DFT results

compound & space group & system & lab value & method & remark & result \\
\hline
hexagonal WMoS$_{4}$ & P$\bar{6}$m2, no. 187 & +1.5% strain along [0001], no Poisson relaxation & - & GFN1-xTB (tight binding) & doubtful: it relaxed to a cell whose proportions differ from the given one's by over 8% & lowest optical phonon at the zone centre (negative if imaginary) 19.49 cm⁻¹ \\
orthorhombic Ge$_{2}$Si & Imm2, no. 44 & P = 4 GPa & - & GGA-PBEsol & - & lowest optical phonon at the zone centre (negative if imaginary) 76.15 cm⁻¹ \\
GaAlSb2 & P-4m2 & +3% uniaxial strain along [110] & - & GGA-PBE & - & lowest optical phonon at the zone centre (negative if imaginary) 59.12 cm⁻¹ \\
Na2VF6 & P-31m & - & - & PET-OMat-S (machine-learned potential) & - & lowest optical phonon at the zone centre (negative if imaginary) 51.31 cm⁻¹ \\
MgHgS2 & P-4m2 & - & - & PET-OMat-S (machine-learned potential) & - & lowest optical phonon at the zone centre (negative if imaginary) 54.36 cm⁻¹ \\
cubic Ag$_{2}$SnCl$_{6}$ & Fm$\bar{3}$m, no. 225 & - & - & SevenNet-0 (machine-learned potential) & - & lowest optical phonon at the zone centre (negative if imaginary) -102.6 cm⁻¹ \\
Sc3SbSe3Te3 & Pm & - & - & r2SCAN+rVV10 & - & lowest optical phonon at the zone centre (negative if imaginary) 55.15 cm⁻¹ \\
monoclinic Nb$_{2}$AsP$_{3}$ & Cm, no. 8 & - & - & MACE-MPA-0 (machine-learned potential) & - & lowest optical phonon at the zone centre (negative if imaginary) 131.1 cm⁻¹ \\
wurtzite InN & P63mc & +1.5% biaxial strain in the (0001) plane, other dimensions held & - & PBE+D3(BJ) & - & lowest optical phonon at the zone centre (negative if imaginary) 81.20 cm⁻¹ \\
trigonal HfSi$_{5}$C$_{6}$ & P3m1, no. 156 & - & - & PET-OMat-S (machine-learned potential) & - & lowest optical phonon at the zone centre (negative if imaginary) 18.20 cm⁻¹ \\
In2AlAs2Sb & P3m1 & at 1 GPa & - & r²SCAN & - & lowest optical phonon at the zone centre (negative if imaginary) 35.88 cm⁻¹ \\
1T-HfSe$_{2}$ & P$\bar{3}$m1, no. 164 & - & - & optB88-vdW & - & lowest optical phonon at the zone centre (negative if imaginary) 91.83 cm⁻¹ \\
hexagonal Hg$_{2}$STe & P6$_{3}$mc, no. 186 & - & - & PET-OMat-S (machine-learned potential) & - & lowest optical phonon at the zone centre (negative if imaginary) 14.77 cm⁻¹ \\
Cd2SSe & R3m & +1.5% biaxial strain in the (0001) plane & - & SevenNet-0+D3(BJ) (machine-learned potential) & - & lowest optical phonon at the zone centre (negative if imaginary) 38.75 cm⁻¹ \\
trigonal TiMoN$_{2}$ & P$\bar{3}$m1, no. 164 & - & - & GGA-PBEsol & - & lowest optical phonon at the zone centre (negative if imaginary) 233.6 cm⁻¹ \\
trigonal In$_{4}$PSb$_{3}$ & P3m1, no. 156 & - & - & PBE+D3(BJ) & - & lowest optical phonon at the zone centre (negative if imaginary) 25.29 cm⁻¹ \\
w-BN & - & - & BN (cubic (zincblende), F-43m): refractive index 2.117 (at 589 nm, 300 K); BN (hexagonal layered (hBN), P63/mmc): size of the birefringence 0.9 (single crystal, at 250 nm, optically negative, imaging spectroscopic ellipsometry); BN (phase not stated): electronic permittivity 4.5 (optical dielectric constant) & GGA-PBEsol & - & lowest optical phonon at the zone centre (negative if imaginary) 468.0 cm⁻¹; mean electronic relative permittivity 4.644; long-wavelength refractive index (mean over directions) 2.155; birefringence (extraordinary less ordinary index) 0.037 \\
cubic Na$_{3}$Hg & Fm$\bar{3}$m, no. 225 & P = 4.5 GPa & - & GGA-PBEsol & - & lowest optical phonon at the zone centre (negative if imaginary) 100.0 cm⁻¹ \\
tetragonal HfSnSi$_{2}$O$_{8}$ & I$\bar{4}$m2, no. 119 & under biaxial strain of -1.2% in the (001) plane & - & GGA-PBE & - & lowest optical phonon at the zone centre (negative if imaginary) 131.9 cm⁻¹ \\
orthorhombic Ni$_{2}$InSb & Immm, no. 71 & P = 4 GPa & - & GGA-PBE & - & lowest optical phonon at the zone centre (negative if imaginary) 81.60 cm⁻¹ \\
orthorhombic Ba$_{2}$ScTaO$_{6}$ & Pmm2, no. 25 & - & - & MACE-MPA-0 (machine-learned potential) & - & lowest optical phonon at the zone centre (negative if imaginary) -90.90 cm⁻¹ \\
monoclinic Al$_{4}$P$_{3}$Sb & Cm, no. 8 & in the unit cell of Ga$_{4}$P$_{3}$Sb & - & GFN1-xTB (tight binding) & - & lowest optical phonon at the zone centre (negative if imaginary) 56.24 cm⁻¹ \\
rhombohedral InAlO$_{3}$ & R3m, no. 160 & -0.8% [0001] uniaxial strain & - & SevenNet-l3i5+D3(BJ) (machine-learned potential) & - & lowest optical phonon at the zone centre (negative if imaginary) 176.4 cm⁻¹ \\
monoclinic SnGe$_{2}$O$_{6}$ & C2/c, no. 15 & under biaxial strain of +0.5% in the (001) plane & - & PET-MAD-S 1.6 (machine-learned potential) & - & lowest optical phonon at the zone centre (negative if imaginary) 83.58 cm⁻¹ \\
trigonal GaAl$_{2}$Sb$_{2}$As & P3m1, no. 156 & under biaxial strain of +1% in the (10$\bar{1}$0) plane & - & GGA-PBE & - & lowest optical phonon at the zone centre (negative if imaginary) 45.25 cm⁻¹ \\
monoclinic Ga$_{3}$AlAs$_{4}$ & Cm, no. 8 & under biaxial strain of +1% in the (001) plane & - & GFN1-xTB (tight binding) & - & lowest optical phonon at the zone centre (negative if imaginary) 46.52 cm⁻¹ \\
BaTaO3 & Pm-3m & - & - & GGA-PBE & - & lowest optical phonon at the zone centre (negative if imaginary) 113.0 cm⁻¹ \\
orthorhombic InGaPAs & Pmm2, no. 25 & - & - & AM05 & - & lowest optical phonon at the zone centre (negative if imaginary) 68.25 cm⁻¹ \\
rhombohedral InGaSSe & R3m, no. 160 & - & - & MACE-MPA-0+D3(BJ) (machine-learned potential) & - & lowest optical phonon at the zone centre (negative if imaginary) 54.55 cm⁻¹ \\
In2NiSn & Fm-3m & - & - & PET-OMat-S (machine-learned potential) & - & lowest optical phonon at the zone centre (negative if imaginary) -79.79 cm⁻¹ \\
orthorhombic CdZnO$_{2}$ & Pmc2$_{1}$, no. 26 & under biaxial strain of +2.25% in the (010) plane & - & PET-OMat-S (machine-learned potential) & - & lowest optical phonon at the zone centre (negative if imaginary) 58.92 cm⁻¹ \\
monoclinic Fe$_{4}$PtNi$_{3}$ & C2/m, no. 12 & - & - & EAM (force field) & - & lowest optical phonon at the zone centre (negative if imaginary) 89.28 cm⁻¹ \\